Simulation summary

formula; space group; system; observed; theory; remark; result
Ca3Pd2Sn3; C2/m; -; -; r2SCAN meta-GGA; -; energy of formation -0.75 eV per atom
MnCo4; No. 87; (110) face, 3.9 Å film; -; DFT (PBEsol); -; "density of states within about 0.2 eV of the Fermi level 1.220 states/eV per atom; spin polarisation near the Fermi level -35.95 %; largest spin moment on one atom 2.691 μB"
AgSnSb; No. 216; (110) face, 4.8 Å film; -; DFT-LDA; doubtful: it includes the strain energy of another functional's geometry; surface energy 0.60 J/m²
Ga4Se3S; No. 26; -; -; r2SCAN+D3(BJ); -; volume 23.9 Å³ per atom
Hf2S (dihafnium sulfide); No. 194; antimony substitutional on hafnium (Sb_Hf), 1 in 16; -; PET-OMat-S (machine-learned potential); -; substitution energy 1.34 eV
MgSb2; No. 64; -; -; PET-OMAD-S (machine-learned potential); -; energy of formation -0.15 eV per atom
Mg4MnPd5; No. 123; -; -; r2SCAN+rVV10; not the ground state; energy of formation -0.66 eV per atom
BaYIn2; No. 123; -; -; r2SCAN+SOC; -; energy of formation -0.60 eV per atom
La4YGa5; No. 123; (110) face, 7.8 Å film; -; r2SCAN meta-GGA; -; surface energy 1.00 J/m²
wolframite-type zinc molybdenum oxide; -; bromine substitutional on oxygen (Br_O) (2-fold site), 1 in 16; -; HSE06 hybrid DFT; doubtful: two programs disagree under PBEsol; largest spin moment on one atom 0.488 μB
O1-NiO2; P-3m1; Cd substituting for Ni, 16.7% Cd; -; r2SCAN+D3(BJ); -; "lattice constant a 2.857 Å; lattice constant c 4.350 Å; mean distance from the doped site to its 6 nearest neighbours 2.103 Å; change in volume per atom 5.037 %"
MoWSi2Ge2; No. 65; -; -; LAK; doubtful: it includes the strain energy of another functional's geometry; energy of mixing from MoSiGe and WSiGe in the Cmmm structure 0.064 meV/atom
GdMn2Si2; No. 139; -; a = 3.947 Å (X-ray diffraction); DFT (PBEsol); -; "lattice constant a 3.858 Å; lattice constant c 10.26 Å; density 7.030 g/cm³; mean distance to the nearest neighbour 2.470 Å; mean distance from Gd to its 16 nearest neighbours 3.104 Å"
BaCaMg; C2/m; Na substituting for Ca, 1 in 12; -; SevenNet-0 (machine-learned potential); -; substitution energy 0.10 eV
LiZn2GaO4; No. 121; neutral zinc monovacancy (V_Zn), 32-atom cell, from the pure elements; -; HSE06 hybrid DFT; doubtful: it includes the strain energy of another functional's geometry; defect formation energy 6.66 eV
Pd3Ag; Cmmm; neutral N interstitial, 32-atom cell, Ag-rich; -; r2SCAN meta-GGA; -; defect formation energy 1.29 eV
CaYO2Cl; No. 12; (010) face, 3.9 Å film; -; DFT (PBEsol); -; electron affinity 1.97 eV
HfZr4C5; No. 139; (110) face, 4.7 Å film; -; r2SCAN meta-GGA; -; density of states within about 0.2 eV of the Fermi level 0.082 states/eV per atom
Ga2Al3N5; No. 44; zinc substitutional on aluminum (Zn_Al) (site 2 of 2), 1 in 15; -; HSE06 hybrid DFT; doubtful: it includes the strain energy of another functional's geometry; substitution energy 5.29 eV
La3YIn4; No. 123; silver substitutional on indium (Ag_In) (8-fold site), 1 in 16; -; r2SCAN+SOC; doubtful: it includes the strain energy of another functional's geometry; substitution energy 0.80 eV
Cu11Al; No. 189; -; -; DFT (PBEsol); without LO-TO splitting; top optical phonon 313 cm⁻¹
Ga8P5Sb3; R3; neutral P interstitial, 32-atom cell, from the pure elements; -; HSE06 hybrid DFT; doubtful: it includes the strain energy of another functional's geometry; defect formation energy 2.35 eV
Nb6PtGa; No. 139; (100) face, 11.9 Å film; -; HSE12s; -; work function 4.64 eV
Ga3AlAs4; Pmm2; Si substituting for Ga (site 2 of 2), 1 in 12; -; PET-MAD-S 1.6 (machine-learned potential); -; substitution energy 0.79 eV
Hf6CN; P-31c; Zr substituting for Hf, 1 in 24; -; PET-OMat-S (machine-learned potential); -; substitution energy -0.01 eV
Y3NiIn2Ga3; P-62m; (10-10) surface, 6.1 Å film; -; HISS; doubtful: it includes the strain energy of another functional's geometry; surface energy 1.09 J/m²
VPO5 (oxovanadium(V) phosphate); No. 129; isolated sheet, 1 layer; -; r2SCAN meta-GGA; -; mean electron mass 2.18 electron masses
Mg2Cu3P; No. 194; (10-10) face, 8.6 Å film; -; HISS; -; calculated band gap 0.00 eV
AgZn2GaSe4; No. 121; phosphorus substitutional on selenium (P_Se), 1 in 16; -; HSE06 hybrid DFT; doubtful: it includes the strain energy of another functional's geometry; substitution energy 2.12 eV
Sc4C3; No. 220; ruthenium substitutional on scandium (Ru_Sc), 1 in 16; -; DFT (PBEsol); -; "calculated widest gap near the Fermi level 0.237 eV; calculated gap between filled and empty levels 0.000 eV"
Y2Pt3Cu; No. 194; -; -; MS-PBEl; -; density of states within about 0.4 eV of the Fermi level 0.406 states/eV per atom
MnNi5Zn6; No. 71; -; -; DFT (PBEsol); without LO-TO splitting; top optical phonon 270 cm⁻¹